First-principles data

crystal; symmetry; functional; volume [Å³/atom]; observed
RhTe; P63/mmc; r2SCAN+rVV10; 19.7; volume = 19.51 Å³/atom (diffraction)
PrIr3B2; P6/mmm; r²SCAN; 13.8; volume = 13.60 Å³/atom (diffraction)